[PBEsol] IrCuGa2 (No. 123): calculated band gap = 0.00 eV
[PBEsol] antifluorite Na2Se (Fm-3m), -1.5% uniaxial strain along [001]: density ρ = 2.694 g/cm3, average nearest-neighbour interatomic distance = 2.925 Å, min. Na–1NN distance = 2.925 Å, maximum first-shell bond length around sodium = 2.925 Å, mean strain normal to the load axis = 0.378 %; vs experiment: unstrained Na2Se (fluorite, Fm-3m): density = 2.61 g/cm³ (X-ray)
[PBEsol] ZrTaC2 (No. 123): ρλ perpendicular to the c-axis = 10.16 10⁻¹⁶ Ω m², ρλ along the c-axis = 9.295 10⁻¹⁶ Ω m²
[PBEsol] BaPb3Se4 (No. 221): density ρ = 7.388 g/cm3, average nearest-neighbour interatomic distance = 3.114 Å, a = 6.228 Å, mean separation ⟨d⟩ between barium and its 6 closest neighbors = 3.114 Å, mean separation ⟨d⟩ between lead and its 6 closest neighbors = 3.114 Å
[r²SCAN] cristobalite-type BPO4, +1.5% (110) biaxial strain, out-of-plane dimension fixed: average nearest-neighbour interatomic distance = 1.478 Å
[PBEsol] Ruddlesden-Popper Ba2SnO4, at 4.5 GPa: relative change in volume ΔV/V_0 = -3.660 %
[PBE] AlB2-type MoB2: formation energy per atom = -0.29 eV/atom; vs experiment: formation enthalpy = -96.2 kJ/mol (hexagonal, 298 K)
[r²SCAN] rorisite (CaFCl) (P4/nmm): calculated band gap = 6.29 eV
[PBEsol] fluorite-type CoSi2 (Fm-3m), +2% uniaxial strain along [110]: resistivity ρ at 300 K = 9.5 uOhm cm; vs experiment: unstrained CoSi2 (fluorite, Fm-3m): resistivity = 15 μΩ cm (298 K, approximate)
[PET-OMAD-S (machine-learned potential)] KCuP (No. 194) (remark: without LO-TO splitting): highest-frequency Γ mode without LO–TO splitting = 333 1/cm
[PBEsol] LiBaAs (P-6m2), at 1 GPa: volume per atom = 25.8 Å³ per atom
[PBEsol] WTi3 (P4/mmm): ρλ perpendicular to the c-axis = 4.384 10⁻¹⁶ Ω m², ρλ along the c-axis = 9.180 10⁻¹⁶ Ω m²
[GFN1-xTB (tight binding)] diamond-cubic Ge (Fd-3m), at 4.5 GPa: volume per atom = 23.1 Å³ per atom; vs experiment: Ge (Fd-3m) at ambient pressure: volume = 22.63 Å³/atom (diffraction)
[PBEsol] zinc-blende GaP (F-43m), at 0.5 GPa: calculated band gap = 1.45 eV; vs experiment: GaP (cubic, F-43m) at ambient pressure: band gap = 2.26 eV (300 K)
[r²SCAN] LaI (P63/mmc): elastic modulus C13 = 29.07 GPa, elastic modulus C33 = 76.22 GPa, elastic modulus C44 = 43.96 GPa, Hill-averaged Poisson ratio = 0.212, longitudinal wave speed c_L in a polycrystal = 3.619 km/s, transverse wave speed c_T in a polycrystalline solid = 2.187 km/s
[PBEsol] K4Mg4Sb3P (No. 107) (remark: doubtful): mean clamped-ion dielectric constant = 7.368, long-wavelength index of refraction (isotropic average) = 2.714
[rVV10] TaMo2CN2 (No. 187): formation energy per atom = -0.59 eV/atom
[LDA] CdIn2 (No. 225): formation energy per atom = 0.04 eV/atom
[PBE+D3] LiI (No. 225), -0.75% biaxial strain parallel to (001): hole effective mass m_h* harmonically averaged over directions = 0.683 m₀, strain-induced change in total energy = 0.456 meV per atom, ⟨σ_∥⟩ (tension positive) = -0.375 GPa
[r²SCAN] rocksalt HfN, -3.6% biaxial strain parallel to (110): volume per atom = 11.1 Å³ per atom; vs experiment: unstrained HfN (Fm-3m): volume = 11.53 Å³/atom (diffraction)
[r²SCAN] Pt2CuAg (No. 123): formation energy per atom = -0.01 eV/atom
[PBEsol] rocksalt BaSe (No. 225), -1.5% biaxial strain parallel to (001): volume per atom = 34.3 Å³ per atom; vs experiment: unstrained BaSe (Fm-3m): volume = 35.94 Å³/atom (diffraction)
[PBEsol] MgZnTe2 (No. 115), +1% biaxial strain parallel to (001): hole effective mass m_h* harmonically averaged over directions = 0.279 m₀, strain-induced change in total energy = 0.883 meV per atom, ⟨σ_∥⟩ (tension positive) = 0.474 GPa
[PBEsol] PtCuAl (No. 156): density of states within about 0.2 eV of the Fermi energy = 0.445 states/eV per atom, mean magnitude of the group velocity on the Fermi surface = 6.974 10⁵ m/s, Voigt–Reuss–Hill shear modulus = 58.96 GPa, isotropic Young's modulus in the Voigt–Reuss–Hill (VRH) scheme = 158.5 GPa, elastic modulus C11 = 235.5 GPa, elastic modulus C12 = 127.2 GPa